First-principles data

Task: estimate the PET-OMat-S (machine-learned potential) result for tetragonal ordered Ga0.75Al0.25As (space group No. 121) (+0.5% equibiaxial strain in (100)) (remark: without LO-TO splitting).
Answer: highest phonon wavenumber at q = 0 (without LO–TO splitting) 341 1/cm

Q: What does PBE give for monoclinic Ta2WPtSi4 (space group No. 6) (uniaxially strained by -1.5% along [010])?
A: The d_max from W to its first coordination shell is 2.632 Å and the mean strain normal to the load axis is 0.728 %.

Task: estimate the PET-OMat-S (machine-learned potential) result for trigonal YMn2Sb2 (space group No. 164) (pressure: 6 GPa).
Answer: average volume per atom 22.1 Å^3/atom

Q: What does PBE give for monoclinic Ba3Cd2As4 (space group No. 12)?
A: The ΔHf is -0.84 eV/atom.

Task: estimate the PBE result for hexagonal ordered Pt2Ge1.5Si1.5 (space group No. 187).
Answer: average volume per atom 17.3 Å^3/atom

Task: estimate the GW (G₀W₀@PBE) result for CaZn2N2 (space group P-3m1).
Answer: computed minimum vertical band gap 1.016 eV
Experimentally, it has a band gap of 1.8 eV (trigonal P-3m1, powder, 300 K, diffuse reflectance).

Task: estimate the r2SCAN result for bcc iron.
Answer: Debye temperature from elastic constants 419.0 K
Experiment gives it a Debye temperature of 453 K (calorimetric, heat capacity Debye fit).

Q: What does PBEsol give for monoclinic Ga3PAs2 (space group No. 9) (+1.5% equibiaxial strain in (010))?
A: The average volume per atom is 22.2 Å^3/atom.

Task: estimate the PET-OMAD-S (machine-learned potential) result for cubic thallium(I) chloride (space group No. 225) (uniaxially strained by +0.75% along [001]).
Answer: average volume per atom 31.9 Å^3/atom
Measurements on unstrained TlCl (Pm-3m) find a volume of 29.68 Å³/atom (diffraction).

Task: estimate the LDA result for tetragonal MgSnO2 (space group No. 99) (pressure: 6 GPa).
Answer: average volume per atom 14.1 Å^3/atom

Q: What does PBEsol give for a sheet of CuSnO2 (+1.5% biaxial strain in its plane) (remark: without LO-TO splitting)?
A: The highest phonon wavenumber at q = 0 (without LO–TO splitting) is 530 1/cm.

Q: What does revPBE+D3 give for rhombohedral ordered GaTe0.5Se0.5 (space group No. 160) (uniaxially strained by +2.25% along [1-100])?
A: The average volume per atom is 29.0 Å^3/atom.